Calculated properties

Q: What does r2SCAN+U give for CoF3 (P3121)?
A: The V/N is 13.8 Å3/atom.
When CoF3 (R-3c) is measured, the volume is 12.09 Å³/atom (diffraction).

Task: estimate the DFT-r2SCAN result for the Mössbauer signal from 193Ir nuclei in VIrPdO6 (P-31c).
Answer: quadrupole splitting ΔEQ of Ir -0.84 mm/s, Vzz at the Ir nucleus -5.44 ×10²¹ V/m² and EFG asymmetry parameter η at the Ir site 0.00

Q: What does r2SCAN+rVV10 give for AuBa3N (P21/m)?
A: The Vzz at the Au nucleus is -19.7 ×10²¹ V/m², the EFG asymmetry parameter η at the Au site is 0.08, the absolute value of eQV_zz/h at the gold nucleus is 261 MHz, the highest ν_NQR(Au) is 130 MHz and the EFG asymmetry parameter η at the N site is 0.10.

Task: estimate the r2SCAN + spin-orbit coupling result for AlFe5Zr4 (P4/mmm).
Answer: orbital moment per Al atom (M ∥ c) -0.002 μB and orbital moment of Al for a-axis magnetisation -0.002 μB

Q: What does r2SCAN + spin-orbit coupling give for V3Tl2NaF12 (R-3m)?
A: The magnetocrystalline anisotropy coefficient is 0.10 MJ/m³, the E_MCA is 0.058 meV per magnetic atom, the μ₀H_K is 1.0 T, the magnetic hardness parameter κ is 1.42 and the theoretical (BH)_max is 12 kJ/m³.

Task: estimate the DFT-r2SCAN result for IrRh2Sc3 (P-3m1).
Answer: Vzz at the Ir nucleus 0.48 ×10²¹ V/m², EFG asymmetry parameter η at the Ir site 0.00, absolute value of eQV_zz/h at the iridium nucleus 9.51 MHz and highest ν_NQR(Ir) 4.76 MHz

Task: estimate the r2SCAN+U result for Co2IrO6 (P42/mnm).
Answer: magnitude of the spin contribution to the iridium magnetic moment in the presence of SOC 0.17 μB

Q: What does r2SCAN + spin-orbit coupling give for NbFeB (Pnma)?
A: The Nb orbital moment for magnetization along the b axis is -0.014 μB and the orbital moment per Nb atom (M ∥ c) is -0.008 μB.

Task: estimate the r2SCAN + spin-orbit coupling result for chromium triiodide (R-3).
Answer: orbital moment per I atom (M ∥ c) 0.021 μB and orbital moment of I for a-axis magnetisation 0.021 μB

Task: estimate the DFT-r2SCAN result for BiIr4La2Sb3 (P-4m2).
Answer: Curie transition temperature 183 K

Task: estimate the HSE06 + spin-orbit coupling result for mobile holes (h⁺) in YLa4N5 (I4).
Answer: Seebeck coefficient α for a doping density of 1e+18/cm³ at 600 K 666 μV K⁻¹, Seebeck coefficient α for a doping density of 1e+19/cm³ at 600 K 469 μV K⁻¹, Seebeck coefficient α for a doping density of 1e+20/cm³ at 600 K 280 μV K⁻¹ and Seebeck coefficient α for a doping density of 1e+21/cm³ at 600 K 119 μV K⁻¹

Task: estimate the DFT-r2SCAN result for OsAgBa2O6 (I4/m).
Answer: Vzz at the Os nucleus 22.2 ×10²¹ V/m², EFG asymmetry parameter η at the Os site 0.55, absolute value of eQV_zz/h at the osmium nucleus 462 MHz and highest ν_NQR(Os) 243 MHz

Task: estimate the r2SCAN + spin-orbit coupling result for RhCo6Fe5 (Cmmm).
Answer: magnetocrystalline anisotropy coefficient 0.11 MJ/m³ and E_MCA 0.0086 meV per magnetic atom

Q: What does DFT-r2SCAN give for Au2Pd5Mn (I4/mmm)?
A: The Vzz at the Au nucleus is 9.43 ×10²¹ V/m² and the EFG asymmetry parameter η at the Au site is 0.36.

Q: What does DFT-HSE06 give for a Mo atom occupying a Ta lattice site in TaI2Cl3 (P-1)?
A: The (1+/0) defect level above the top of the valence band is 0.26 eV.

Q: What does DFT-HSE06 give for Ca on Zr's site next to N on O's site in monoclinic ZrO2 (P21/c) (remark: the host may rearrange around Ca_Zr–N_O(0))?
A: The (1+/0) defect level above the top of the valence band is 2.17 eV, the (1+/0) defect level below the bottom of the conduction band is 3.12 eV, the (0/3−) defect level above the top of the valence band is 2.48 eV and the (0/3−) defect level below the bottom of the conduction band is 2.81 eV.

Task: estimate the r2SCAN with HSE06 band edges result for RhSb on InAlAs2(001) (remark: this method failed its lab check).
Answer: Schottky barrier to the conduction band 0.67 eV and Schottky barrier to the valence band 0.69 eV

Task: estimate the DFT-r2SCAN result for Ca4CN4 (Pnma) (at T = 300 K).
Answer: lattice heat conductivity 3.4 W/m·K, isotopically pure lattice thermal conductivity 3.4 W/m·K, lattice thermal conductivity κL for 100 nm grains 3.0 W/m·K, phononic thermal diffusivity 1.7 mm²/s and anharmonic phonon linewidth as a percentage of phonon frequency (weighted by heat capacity) 2.4

Q: What does r2SCAN + spin-orbit coupling give for Fe2ZrAl (Fm-3m)?
A: The orbital moment per Fe atom (M ∥ c) is 0.059 μB and the orbital moment of Fe for a-axis magnetisation is 0.061 μB.

Q: What does DFT-r2SCAN give for Ir3MgBa4O12 (R-3m)?
A: The asymptotic Curie temperature is -82 K.

Q: What does DFT-r2SCAN give for the 197Au Mössbauer spectrum of Y3MgAu2 (P4/mmm)?
A: The quadrupole splitting ΔEQ of Au is -0.61 mm/s, the Vzz at the Au nucleus is -5.77 ×10²¹ V/m² and the EFG asymmetry parameter η at the Au site is 0.00.

Q: What does HSE06 + spin-orbit coupling give for thallium lead iodide (Cmcm)?
A: The intrinsic thermopower at 900 K with a scattering rate proportional to the density of states is -1071 μV K⁻¹.

Task: estimate the r2SCAN+rVV10 result for monolayer SnS2 on CoSi2(111).
Answer: vacuum-level shift ΔE_vac upon sheet adsorption -0.310 eV

Task: estimate the r2SCAN+rVV10 result for RhBa4S (C2/m).
Answer: DOS(EF) 0.53 per eV per atom and Sommerfeld parameter γ from the bare DOS at EF 7.50 mJ/(mol K²)

Task: estimate the HSE06 + spin-orbit coupling result for mobile electrons in cesium tetraperoxotantalate (I-42m).
Answer: Seebeck coefficient α for a doping density of 1e+18/cm³ at 600 K -692 μV K⁻¹, Seebeck coefficient α for a doping density of 1e+19/cm³ at 600 K -494 μV K⁻¹, Seebeck coefficient α for a doping density of 1e+20/cm³ at 600 K -299 μV K⁻¹ and Seebeck coefficient α for a doping density of 1e+21/cm³ at 600 K -126 μV K⁻¹

Q: What does r2SCAN with HSE06's shift give for amorphous As14Se59Te27?
A: The calculated Tauc optical gap is 1.199 eV.

Task: estimate the DFT-r2SCAN result for AuCu4Ge (Imma).
Answer: Vzz at the Au nucleus -7.85 ×10²¹ V/m², EFG asymmetry parameter η at the Au site 0.25, absolute value of eQV_zz/h at the gold nucleus 104 MHz and highest ν_NQR(Au) 52.5 MHz

Q: What does r2SCAN+rVV10 give for RhBa8N2 (C2/m)?
A: The Vzz at the Rh nucleus is -2.82 ×10²¹ V/m², the EFG asymmetry parameter η at the Rh site is 0.38, the Vzz at the N nucleus is -0.82 ×10²¹ V/m², the EFG asymmetry parameter η at the N site is 0.73, the absolute value of eQV_zz/h at the nitrogen nucleus is 0.405 MHz and the highest ν_NQR(N) is 0.378 MHz.

Task: estimate the DFT-r2SCAN result for Zr2AuGa (P4/mmm).
Answer: Vzz at the Au nucleus -13.7 ×10²¹ V/m² and EFG asymmetry parameter η at the Au site 0.00

Task: estimate the r2SCAN+rVV10 with HSE06 band edges result for a film of CsPbCl3(110) [Pm-3m] on Gd2O3(110) [Ia-3] (remark: 4f levels left out; this method missed its lab check).
Answer: conduction band offset (CsPbCl3 relative to Gd2O3) -2.44 eV

Q: What does DFT-r2SCAN give for the Mössbauer signal from 193Ir nuclei in PtIrGe2 (Pmn21)?
A: The quadrupole splitting ΔEQ of Ir is 1.74 mm/s, the Vzz at the Ir nucleus is 11.1 ×10²¹ V/m² and the EFG asymmetry parameter η at the Ir site is 0.34.

Task: estimate the r2SCAN + spin-orbit coupling result for mobile holes (h⁺) in antimony selenide (C2/m) (remark: The undoped crystal's own electrons and holes change the coefficient by 10 μV/K or more up to 10¹⁸ per cm³ at 600 K and up to 10¹⁹ at 900 K, and the second set's often at heavier doping and lower temperature too. Those values, of which some even have their sign reversed, hang on the gap, and on giving electrons and holes the same relaxation time. r2SCAN usually makes a gap too narrow. HSE06 gives these bands a gap of 0.75 eV).
Answer: largest ratio of power factor to scattering time at 300 K 18 ×10¹⁰ W/(m K² s)